Calculated properties

With PBEsol, we obtain for LaZrTaO6 (P312) (remark: doubtful) a CBM effective mass of 1.94 m_e. Calculations on Ge4Te3Se (R3m) with PBEsol yield a cell volume per atom of 25.4 Å³ per atom. With PET-OMat-S (machine-learned potential), we obtain for CrTiN2 (P4/mmm) a Hill shear modulus of 132.7 GPa, a Young's modulus (Voigt–Reuss–Hill average) of 329.8 GPa, an elastic tensor component C11 of 371.3 GPa, an elastic tensor component C12 of 169.0 GPa, an elastic tensor component C13 of 90.84 GPa and an elastic tensor component C33 of 480.1 GPa. Calculations on anatase-type ZrO2 (I41/amd) with LDA yield a cell volume per atom of 14.0 Å³ per atom. Experiment gives ZrO2 (P21/c) a volume of 11.70 Å³/atom (diffraction). Calculations on PbFCl-type yttrium oxychloride with mBJ yield a CBM effective mass of 1.10 m_e. Calculations on LuInN2 (P3m1) with LDA yield a B_0 of 133 GPa. Calculations on ordered Hf0.75Zr0.25O2 (P1) with mBJ yield a calculated smallest valence-to-conduction band gap at the same k-point of 5.233 eV. With PBEsol, we obtain for zinc-blende MgSe (F-43m) (on the lattice of AgSe) a Poisson's ratio ν_H in the Hill approximation of 0.393, a v_L (polycrystal) of 4.707 km s⁻¹, an aggregate shear-wave velocity V_S of 1.975 km s⁻¹ and a Debye temperature Θ_D from the average sound velocity of 227.7 K. Calculations on InAl5Sb6 (P31m) (biaxial ε_∥ = +2.4%, (10-10) plane) with PBE yield a cell volume per atom of 32.2 Å³ per atom. With PBE, we obtain for Fe2CSe (Pmc21) (keeping the Fe2CTe lattice) a magnetization M of 0.50 μB per atom. With SCAN, we obtain for WC-type niobium mononitride (biaxial ε_∥ = +0.75%, (0001) plane) a N(E) within ~0.2 eV of E_F of 0.095 states/eV per atom, a strain energy E_s of 2.619 meV atom⁻¹ and an average in-plane normal stress (+ tensile, − compressive) of 5.662 GPa. With PET-OMat-S (machine-learned potential), we obtain for ordered Zr0.5Ti0.5Pb (Pmma) (uniaxial strain ε = +2% along [100]) a strain energy E_s of 0.780 meV atom⁻¹ and a uniaxial stress (+ tensile, − compressive) of 0.562 GPa. Calculations on LaScAl2O6 (Imm2) (biaxial ε_∥ = +3%, (010) plane) with PBEsol yield a longest Sc bond length in the first coordination shell of 2.229 angstrom and an out-of-plane strain normal to (010) of -2.172 %. With r2SCAN, we obtain for CdGa2S4 (Fd-3m) (+1.2% uniaxial strain along [001]) a strain energy E_s of 0.249 meV atom⁻¹ and a uniaxial stress (+ tensile, − compressive) of 0.371 GPa. With revPBE, we obtain for copper (Fm-3m) a cell volume per atom of 12.3 Å³ per atom. Experimentally, it has a volume of 11.79 Å³/atom (293 K, diffraction). With HSE06, we obtain for LuOBiS2 (P4/nmm) (remark: doubtful: the k-points may have missed a band edge, or a crossing of bands) a calculated smallest valence-to-conduction band gap at the same k-point of 1.222 eV.